Simulation summary

With vdW-DF3-opt1, we obtain for a neutral Si monovacancy (next to 1 Ge, 3 Hf, 4 Si and 2 Ti) in Hf<sub>2</sub>Ti<sub>2</sub>GeSi<sub>7</sub> (C2) (24-atom cell, from the pure elements) (remark: doubtful: it includes the strain energy of another functional's geometry) an energy of formation of 2.46 eV.
With MN12-SX, we obtain for CdGaNO (Pca21) a computed largest energy gap near the Fermi level of 1.603 eV and a computed occupied-unoccupied gap of 1.603 eV.
With HISS, we obtain for neutral N on the C site (site 1 of 2) in Ti<sub>2</sub>CN (P-1) (24-atom cell) an electronic DOS in a window of about ±0.4 eV centered on the Fermi energy of 0.259 states/eV per atom.
Calculations on Ba<sub>4</sub>TiSn<sub>3</sub>S<sub>12</sub> (I4mm) with SevenNet-l3i5 (machine-learned potential) yield a frequency of the highest optical mode at Γ in the computed cell of 417.1 cm^-1.
Calculations on a neutral Rh-on-Ca antisite in Ca2RhZn3 (R-3m) (24-atom cell, from the pure elements) with r2SCAN-L yield an energy of formation of 0.18 eV.
Calculations on alpha-Rb2Te (Pnma) with DFT-r2SCAN yield a formation energy of -1.20 eV/atom.
Calculations on Mg replacing Sn in SnGeSi<sub>10</sub> (P3m1) (1 in 4) with DFT-r2SCAN yield a unit cell dimension a of 3.898 angstrom, a cell parameter along the c axis of 19.46 angstrom, an average of the 4 shortest interatomic distances from the doping site of 2.555 angstrom and a relative change in mean atomic volume of -0.433 %.
Calculations on PtSbSe (Pmn2<sub>1</sub>) with optB88-vdW (remark: doubtful: it includes the strain energy of another functional's geometry) yield a formation energy of -0.32 eV/atom.
With DFT-r2SCAN, we obtain for In replacing Ru in RuCoNi<sub>2</sub>Al<sub>4</sub> (P4/mmm) (1 in 4) (remark: doubtful: it includes the strain energy of another functional's geometry) a substitutional energy of 3.79 eV.
Calculations on PbF<sub>3</sub> (Fm-3m) with MGGAC yield a hole effective mass m<sub>h</sub>* harmonically averaged over directions of 0.962 m_e.
Calculations on Y<sub>2</sub>Cu<sub>6</sub>Al (P-3m1) with DFT-r2SCAN yield an electronic DOS in a window of about ±0.4 eV centered on the Fermi energy of 0.462 states/eV per atom.
With DFT-PBEsol, we obtain for TaNb4Si3 (I4/mcm) a cell volume per atom of 15.7 A^3/atom.
With MGGAC, we obtain for a neutral Cl self-interstitial in MnCl<sub>4</sub> (C2/c) (30-atom cell) a net magnetic moment of the simulation cell (spin only) of 19.01 μ_B and a max. atomic spin moment m<sub>s</sub> of 3.812 μ_B.
Calculations on Pb substituting for Bi in MgBi2O6 (P42/mnm) (25% Pb) with WC (remark: doubtful) yield a net magnetic moment of the simulation cell (spin only) of 0.000 μ_B and a max. atomic spin moment m<sub>s</sub> of 0.000 μ_B.
Calculations on Ni replacing Si in full-Heusler Co<sub>2</sub>FeSi (1 in 8) with r2SCAN+rVV10 yield an electronic DOS in a window of about ±0.4 eV centered on the Fermi energy of 0.339 states/eV per atom, a near-E<sub>F</sub> spin polarization of -1.71 %, a net magnetic moment of the simulation cell (spin only) of 45.72 μ_B and a max. atomic spin moment m<sub>s</sub> of 3.043 μ_B.
Calculations on a (10-11)-oriented film of BaGa<sub>3</sub> (about 7 Å thick, with Sn for the outermost Ga) with DFT-r2SCAN yield a computed electronic band gap of 0.00 eV.
Calculations on Rh replacing Pt in CuPtF<sub>6</sub> (R-3) (1 in 4) with DFT-PBEsol yield an electronic DOS in a window of about ±0.4 eV centered on the Fermi energy of 0.448 states/eV per atom, a near-E<sub>F</sub> spin polarization of -74.14 %, a net magnetic moment of the simulation cell (spin only) of 5 μ_B and a max. atomic spin moment m<sub>s</sub> of 0.699 μ_B.
With DFT-r2SCAN, we obtain for the neutral O interstitial in In<sub>4</sub>AlN<sub>2</sub>As<sub>3</sub> (P1) (30-atom cell) an electronic DOS in a window of about ±0.4 eV centered on the Fermi energy of 0.091 states/eV per atom.
With DFT-HSE06, we obtain for Au substituting for Hg in Pd5HgP (P4/mmm) (1 in 4) (remark: doubtful: it includes the strain energy of another functional's geometry) a substitutional energy of 0.81 eV.
Calculations on the (001) surface of MgRh4Se8 (F-43m) (15.6 Å film) with r2SCAN+SOC yield an electron work function of 5.58 eV.
Calculations on ZrMoN<sub>2</sub> (Pnma) with DFT-PBEsol yield a θ<sub>D</sub> from elastic constants of 666.3 K.
With DFT-PBEsol, we obtain for a (110) slab of VPd<sub>5</sub>Cu<sub>4</sub> (P4/mmm) (8.5 Å film) an electronic DOS in a window of about ±0.2 eV centered on the Fermi energy of 0.622 states/eV per atom, a near-E<sub>F</sub> spin polarization of 26.99 % and a max. atomic spin moment m<sub>s</sub> of 1.672 μ_B.
With DFT (LDA), we obtain for a (100) slab of CaC2-type BaO<sub>2</sub> (15.1 Å film) a computed electronic band gap of 1.59 eV.
With r2SCAN+SOC, we obtain for the (110) surface of TaMo (P4mm) (4.5 Å film) an electron work function of 4.55 eV.
With DFT-HSE06, we obtain for a (100) slab of Co<sub>2</sub>NiAl<sub>5</sub> (I4mm) (5.9 Å film) an electron work function of 4.61 eV.
Calculations on the (100) surface of Au3Ge2 (P-1) (9.8 Å film) with DFT-PBEsol yield an electron work function of 4.65 eV.
Calculations on C replacing N in Zn<sub>2</sub>NBr (Pna2<sub>1</sub>) (1 in 8) with DFT-r2SCAN yield a net magnetic moment of the simulation cell (spin only) of 1 μ_B and a max. atomic spin moment m<sub>s</sub> of 0.461 μ_B.
With DFT-r2SCAN, we obtain for a (001)-oriented film of VPt<sub>3</sub> (about 9 Å thick ({0001} on the underlying hexagonal axes), with Ni for the outermost Pt) (remark: doubtful) an electronic DOS in a window of about ±0.2 eV centered on the Fermi energy of 0.889 states/eV per atom, a near-E<sub>F</sub> spin polarization of 69.99 % and a max. atomic spin moment m<sub>s</sub> of 2.006 μ_B.
Calculations on Pd2Te2SeS (P3m1) with rVV10 (remark: without LO-TO splitting) yield a highest phonon wavenumber at q = 0 (without LO–TO splitting) of 225 cm^-1.
Calculations on the (100) surface of PtAu3In2 (C2/m) (12.7 Å film) with DFT-HSE06 yield a computed electronic band gap of 0.00 eV.
With LAK, we obtain for hexagonal Fe<sub>3</sub>Sn an electronic DOS in a window of about ±0.4 eV centered on the Fermi energy of 0.472 states/eV per atom, a near-E<sub>F</sub> spin polarization of -38.31 % and a max. atomic spin moment m<sub>s</sub> of 2.859 μ_B. When it is measured, the ordered moment is 2.27 μB (single crystal, for Fe, 2 K, SQUID saturation magnetisation per Fe).
With MEAM (force field), we obtain for MnNi<sub>5</sub> (P-62m) a B<sub>0</sub> of 184 GPa.